compound	symmetry	case	method	result	measured
CoAgCu2	Pmm2	-	DFT (PBEsol)	lattice constant a 2.562 Å; lattice constant b 4.238 Å; lattice constant c 4.633 Å; density 9.701 g/cm³; mean distance to the nearest neighbour 2.529 Å	-
hexagonal WSi2	P6222	+2.4% biaxial strain in the (0001) plane	DFT (PBE)	lattice constant a 4.726 Å; lattice constant c 6.541 Å; density 9.451 g/cm³; mean distance to the nearest neighbour 2.565 Å; shortest distance from W to its first shell of neighbours 2.579 Å; longest distance from W to its first shell of neighbours 2.756 Å	unstrained WSi2 (CrSi2 type (C40), P6222): density 10.12 g/cm³ (X-ray density); unstrained WSi2 (hexagonal, P6222): a = 4.614, c = 6.414 Å
Mo2S3Se	Pmm2	-	PBE+D3(BJ)	lattice constant a 3.179 Å; lattice constant b 12.26 Å; lattice constant c 5.502 Å; density 5.684 g/cm³; mean distance to the nearest neighbour 2.419 Å	-
Nb2AsP	Cm	-2% uniaxial strain along [100]	DFT (PBE)	lattice constant a 11.83 Å; lattice constant b 3.418 Å; lattice constant c 6.868 Å; density 7.261 g/cm³; mean distance to the nearest neighbour 2.551 Å; shortest distance from Nb to its first shell of neighbours 2.510 Å	-
La5N4P	C2/m	-	DFT (PBEsol)	lattice constant a 12.51 Å; lattice constant b 3.774 Å; lattice constant c 9.614 Å; density 6.521 g/cm³; mean distance to the nearest neighbour 2.572 Å; β of the conventional cell 118.7 °	-
alpha-SnS	Pnma	-	rVV10	lattice constant a 11.49 Å; lattice constant b 4.064 Å; lattice constant c 4.437 Å; density 4.833 g/cm³; mean distance to the nearest neighbour 2.684 Å; shortest distance from Sn to its first shell of neighbours 2.684 Å	a = 11.2, b = 3.987, c = 4.334 Å (diffraction, on the paper's own axes), density 5.197 g/cm³ (herzenbergite, GeS type, 298 K, X-ray diffraction)
niobium tungsten oxide (NbWO4)	Cmmm	uniaxially strained by +1.5% along [001]	DFT (PBE)	lattice constant a 7.011 Å; lattice constant b 7.072 Å; lattice constant c 2.840 Å; density 8.037 g/cm³; mean distance to the nearest neighbour 2.010 Å; shortest distance from W to its first shell of neighbours 1.973 Å	-
TiVGe2Si2	C2	-	r2SCAN meta-GGA	lattice constant a 4.783 Å; lattice constant b 8.318 Å; lattice constant c 4.891 Å; density 5.864 g/cm³; mean distance to the nearest neighbour 2.535 Å; β of the conventional cell 119.1 °	-